{"formula": "monoclinic Sn₂PtSeS₅", "sg": "Cm, no. 8", "xc": "r2SCAN+rVV10", "calculated energy band gap [eV]": 1.59}
{"formula": "trigonal Sr₂SeI₂", "sg": "P3̄m1, no. 164", "case": "fixed Sr₂TeI₂ cell", "xc": "HSE06+D3", "calculated energy band gap [eV]": 3.96}
{"formula": "triclinic HGaO₂", "sg": "P1, no. 1", "case": "fixed HFeO₂ cell", "xc": "HSE06 hybrid DFT", "calculated energy band gap [eV]": 4.90, "measured": "HGaO2 (Pnma): band gap = 4.9 eV (nanostructure, UV-vis absorption)"}
{"formula": "Zr2CAs", "sg": "P63/mmc", "xc": "HISS", "calculated energy band gap [eV]": 0.00}
{"formula": "W2Nb", "sg": "Cmcm", "case": "+1.2% biaxial strain in the (100) plane", "xc": "DFT-LDA", "calculated energy band gap [eV]": 0.00}
{"formula": "orthorhombic MgScCu₂", "sg": "Immm, no. 71", "xc": "HSE06 hybrid DFT", "calculated energy band gap [eV]": 0.00}
{"formula": "trigonal Ge₂SSe₃", "sg": "P3̄m1, no. 164", "xc": "HISS+SOC", "calculated energy band gap [eV]": 0.60}
{"formula": "trigonal VMo₃Ga₂C₂", "sg": "P3m1, no. 156", "xc": "HSE06 hybrid DFT", "calculated energy band gap [eV]": 0.00}
{"formula": "InGa3P4", "sg": "R3m", "case": "on the lattice of InGa3As4", "xc": "rSCAN", "calculated energy band gap [eV]": 0.77}
{"formula": "cubic Ru₃Pt", "sg": "Pm3̄m, no. 221", "case": "fixed Fe₃Pt cell", "xc": "HSEsol", "calculated energy band gap [eV]": 0.00}
{"formula": "InAlPSb", "sg": "Pmm2", "case": "-1% biaxial strain in the (001) plane", "xc": "r2SCAN meta-GGA", "calculated energy band gap [eV]": 0.58}
{"formula": "Mg4ZnSSeTe3", "sg": "Cm", "xc": "TM", "calculated energy band gap [eV]": 1.72}
{"formula": "tetragonal NbCu₂", "sg": "I4/mmm, no. 139", "xc": "HISS+SOC", "calculated energy band gap [eV]": 0.00}
{"formula": "W2VC3", "sg": "Cm", "xc": "r2SCAN meta-GGA", "calculated energy band gap [eV]": 0.00}
{"formula": "orthorhombic tridymite (silica)", "sg": "C222₁, no. 20", "case": "+1.6% [100] uniaxial strain, lateral dimensions fixed", "xc": "M06-SX", "calculated energy band gap [eV]": 7.87, "measured": "unstrained SiO2 (phase not stated): band gap = 9.0 eV (indirect)"}
{"formula": "beta1-trinickel silicide", "case": "sheared by +2.25% between the [110] and [001] axes", "xc": "HSE06 hybrid DFT", "calculated energy band gap [eV]": 0.00, "measured": "unstrained Ni3Si (Pm-3m): band gap = 0 eV (metallic, no gap)"}
{"formula": "YBO2S", "sg": "Cmc21", "xc": "HSE06 hybrid DFT", "calculated energy band gap [eV]": 4.11}
{"formula": "orthorhombic W₄C₃", "sg": "Cmmm, no. 65", "case": "fixed V₄C₃ cell", "xc": "HSE06 hybrid DFT", "calculated energy band gap [eV]": 0.00}
{"formula": "orthorhombic MgLa₂", "sg": "Cmcm, no. 63", "case": "+1% biaxial strain parallel to (001)", "xc": "AM05", "calculated energy band gap [eV]": 0.00}
{"formula": "triclinic VS₂IBr", "sg": "P1̄, no. 2", "case": "fixed NbS₂IBr cell", "xc": "r2SCAN+D3(BJ)-ATM", "calculated energy band gap [eV]": 1.05}
{"formula": "orthorhombic HfZr₂NbN₄", "sg": "Pmmm, no. 47", "xc": "HSE06 hybrid DFT", "calculated energy band gap [eV]": 0.00}
{"formula": "trigonal Cd₂Be₂SSe₃", "sg": "P3m1, no. 156", "xc": "GW (G0W0@HSE06)", "calculated energy band gap [eV]": 2.55}
{"formula": "cubic K₂NbSbO₆", "sg": "Fm3̄m, no. 225", "case": "fixed K₂NbBiO₆ cell", "xc": "GW (G0W0@r2SCAN)", "calculated energy band gap [eV]": 3.25}
{"formula": "CsSnSbBr6", "sg": "P312", "xc": "r2SCAN0", "calculated energy band gap [eV]": 4.11}